Computed values

r²SCAN predicts that NiIrSn4 (P4/mmm, no. 123) has a L* of 79, a color coordinate a* of -3, a yellowness (b*) of 0.00 and a chroma C* of 3.
r2SCAN+SOC gives C16H14F2O3S (P1) a SOC-induced valence-band spin splitting of 0.00 meV and a spin splitting of the conduction band of 0.00 meV.
HSE06 gives BSF (Amm2, no. 38) a computed bandgap energy of 3.60 eV.
r²SCAN gives SrGeOsO6 (C2, no. 5) an energy offset ΔE to the next same-spin valence band of 0.00 eV.
r²SCAN predicts that the 193Ir Mössbauer resonance in VMnIr2 (Pmm2, no. 25) has an average isomer shift relative to Ir metal of 1.01 mm/s.
r²SCAN gives Ni5Cu2Zn2 (C2/m, no. 12) a mean Bader atomic volume of nickel of 11.3 Å^3, a mean Bader atomic volume of copper of 11.1 Å^3 and a mean Bader atomic volume of zinc of 10.8 Å^3.
r²SCAN predicts that RbWSbO6 (Ima2, no. 46) has a principal EFG component Vzz at the Sb site of -6.09 ×10²¹ V/m², a ηQ(Sb) of 0.31, a magnitude of the Sb quadrupole coupling constant of 80.0 MHz and a highest NQR transition frequency for Sb of 23.6 MHz.
r2SCAN+rVV10 predicts that Ga2AlTe3 (C2/m, no. 12) has a hole band mass in a direction inclined at 2° to [100] of 0.27 m_e, a b-axis hole effective mass of 0.97 m_e and an effective hole mass along a direction tilted 2° from the normal to the a–b plane of 4.0 m_e.
r²SCAN gives Sc2AuZn3 (Fmmm, no. 69) a plasma energy ħω_p of 4.63 eV, an rms electron group velocity at EF of 5.69 ×10⁵ m/s, a figure of merit ρ0λ of 13.7 ×10⁻¹⁶ Ω m², a min. plasma freq. of 3.81 eV, a maximum plasma frequency of 5.90 eV and a ρλ product along the best axis of 8.68 ×10⁻¹⁶ Ω m².
r2SCAN shifted to the HSE06 gap gives ZnIrNbO6 (P42nm, no. 102) a refractive index in the long-wavelength limit of 2.87, an optical permittivity ε_opt of 8.22, a refractive index n (λ = 589 nm) of 3.49, a long-wavelength refractive-index anisotropy of 0.102, a birefringence at 589 nm of 0.291 and a direct absorption onset at α = 1 μm⁻¹ of 1.49 eV.
r²SCAN gives LaPt2Zn2 (P4/mmm, no. 123) (remark: metallic, and in good metals electrons carry most of the heat) an electronic part of the thermal conductivity at 300 K derived from the electrical resistivity via the W–F law of 36 W/(m K), a Pugh ratio (K/G) of 3.66, a longitudinal wave velocity of 3.83 km s⁻¹, a transverse wave speed cT of 1.71 km s⁻¹, an average sound speed v_avg of 1.93 km s⁻¹, a θD of 214 K and a κ_min of 0.56 W/(m K).
r²SCAN predicts that Ti2FePt2CuAl2 (P-4m2, no. 115) (remark: metallic, and in good metals electrons carry most of the heat) has a Pugh ratio (K/G) of 2.72, a longitudinal wave velocity of 5.24 km s⁻¹, a transverse wave speed cT of 2.60 km s⁻¹, an average sound speed v_avg of 2.92 km s⁻¹, a θD of 359 K and a κ_min of 0.99 W/(m K).
r2SCAN+rVV10 predicts that C14H13N3O6 (P21, no. 4) has a mean Bader atomic volume of carbon of 10.1 Å^3, a mean Bader atomic volume of hydrogen of 5.3 Å^3, a mean Bader atomic volume of oxygen of 16.7 Å^3 and a mean Bader atomic volume of nitrogen of 9.4 Å^3.
r2SCAN+rVV10 predicts that BaAg2SiTe4 (I222, no. 23) has a principal EFG component Vzz at the Ag site of -12.1 ×10²¹ V/m², a ηQ(Ag) of 0.34, a principal EFG component Vzz at the Ba site of -2.21 ×10²¹ V/m², a ηQ(Ba) of 0.17, a magnitude of the Ba quadrupole coupling constant of 12.6 MHz and a highest NQR transition frequency for Ba of 6.33 MHz.
r²SCAN gives MgRh4Se8 (F-43m, no. 216) an ε2 at 0.5 eV excluding the intraband (Drude) term of 32, an ε2 at 0.75 eV excluding the intraband (Drude) term of 8.6, an ε2 at 1 eV excluding the intraband (Drude) term of 5.6, an ε2 at 1.25 eV excluding the intraband (Drude) term of 6.3, an ε2 at 1.5 eV excluding the intraband (Drude) term of 7.3 and an ε2 at 2 eV excluding the intraband (Drude) term of 13.
r2SCAN+rVV10 gives K2PmPuTe4 (P2/m, no. 10) an absolute local spin moment on Pu with SOC included and 4f moments omitted of 4.80 μB.
r2SCAN+rVV10 gives LiPb2US5 (Cmc21, no. 36) a m*_DOS (electrons) of 6.7 m_e, a Nc at 300 K of 4.3e+20 per cm³, an energy difference from the first conduction band to the next with the same spin of 0.00 eV, a hole eff. mass of 0.90 m_e, a density of states effective mass of holes of 1.6 m_e and an effective density of states in the valence band at 300 K of 5.3e+19 per cm³.
r²SCAN predicts that Ti6MoPd (I4/mmm, no. 139) has a plasma energy ħω_p of 2.89 eV, an rms electron group velocity at EF of 2.08 ×10⁵ m/s, a figure of merit ρ0λ of 13.4 ×10⁻¹⁶ Ω m², a min. plasma freq. of 2.22 eV, a maximum plasma frequency of 3.17 eV and a ρλ product along the best axis of 11.3 ×10⁻¹⁶ Ω m².
r2SCAN shifted to the HSE06 gap gives Pb3TiO5 (P21) a direct absorption onset at α = 1 μm⁻¹ of 3.88 eV, a computed absorption edge offset above Eg of 0.32 eV, a direct absorption onset at α = 10 μm⁻¹ of 4.12 eV, a direct contribution to the absorption coefficient at 589 nm of 0.00 per μm and an ideal solar cell efficiency for a 0.5 μm thick absorber with direct absorption only of 0.1 %.
r²SCAN gives MnFeCoSi (F-43m, no. 216) a spectral reflectance R(λ) at 450 nm of 54 %, a spectral reflectance R(λ) at 550 nm of 57 %, a spectral reflectance R(λ) at 633 nm of 55 % and a spectral reflectance R(λ) at 650 nm of 54 %.
r²SCAN gives Ag3ZnAl6 (P-3m1, no. 164) a plasma energy ħω_p of 6.75 eV, an rms electron group velocity at EF of 10.2 ×10⁵ m/s, a figure of merit ρ0λ of 12.0 ×10⁻¹⁶ Ω m², a min. plasma freq. of 6.29 eV, a maximum plasma frequency of 6.97 eV and a ρλ product along the best axis of 11.5 ×10⁻¹⁶ Ω m².
r²SCAN gives Ce2YTiN5 (Cmc21, no. 36) an electron effective mass m* of 5.60 m_e.
r²SCAN gives Ag3BS4 (Pmn21, no. 31) a L* of 43, a color coordinate a* of 22, a yellowness (b*) of 9 and a chroma C* of 24.
r²SCAN gives LaMg15 (P-6m2, no. 187) an ε2 at 3 eV excluding the intraband (Drude) term of 4.4 and an ε2 at 5 eV excluding the intraband (Drude) term of 1.1.
r2SCAN+rVV10 gives C14H11N3O5 (P-1, no. 2) a me* (14° from [110]) of 3.8 m_e and a me* (18° from [1−10]) of 14 m_e.
r²SCAN gives Sc4NiIrCu2 (R-3m) an optical absorption per unit volume of a small spherical particle in water between 400 and 700 nm of 22 μm²/μm³ and an optical absorption per unit volume of a small spherical particle in water between 700 and 1350 nm of 9.6 μm²/μm³.
r²SCAN gives α-NbPt3 an average volume per atom of 15.6 Å3/atom. In experiments on NbPt3 (P21/m), the volume is 15.35 Å³/atom (diffraction).
r²SCAN predicts that Hf5Co2Pt (I4/mcm, no. 140) has a N_5d(EF) of Hf in states/(eV·Hf atom) of 1.10, a N_3d(EF) of Co in states/(eV·Co atom) of 0.89 and a N_5d(EF) of Pt in states/(eV·Pt atom) of 0.24.
r²SCAN gives NdVO4 (I41/amd, no. 141) a stiffness matrix element C11 of 230 GPa, a stiffness matrix element C12 of 39.4 GPa, a stiffness matrix element C13 of 81.2 GPa, a stiffness matrix element C33 of 309 GPa, a stiffness matrix element C44 of 41.5 GPa and a stiffness matrix element C66 of 9.8 GPa.
r2SCAN+rVV10 predicts that Rb3I2Br (P-3m1, no. 164) has an energy offset between the first and second valence bands of 0.00 eV.
r2SCAN+U predicts that Rb3Mn2Cl2F5 (I4/mmm) has a magnitude of the Cl quadrupole coupling constant of 12.0 MHz and a highest NQR transition frequency for Cl of 6.02 MHz.
r²SCAN predicts that CoSbS3 (Pnma) has a formation enthalpy of -0.37 eV per atom.